Simulation summary

formula	space group	system	theory	average volume per atom [Å3/atom]	expt.
Ba2PbZr3O9	P4/mmm	at 2.5 GPa	PET-MAD-S 1.6 (machine-learned potential)	14	-
LiMgPt4	P-6	+3.6% biaxial strain in the (0001) plane	PW91	16	-
Hf3VO8	P-4m2	at 6 GPa	r²SCAN	10	-
ordered SrZr0.5Hf0.5O3	P4/mmm	at 4 GPa	GGA-PBEsol	14	-
ordered W0.5Mo0.5N	P6_3/mmc	-	PET-OMat-S (machine-learned potential)	10	-
Al4C2Ge	R3m	at 4 GPa	DFT-LDA	13	-
CaAl2ZrO6	P4/mmm	-	GGA-PBEsol	10	-
orthorhombic perovskite calcium titanium oxide	-	-	rigid-ion Morse (force field)	11	volume 11.18 Å³/atom (diffraction)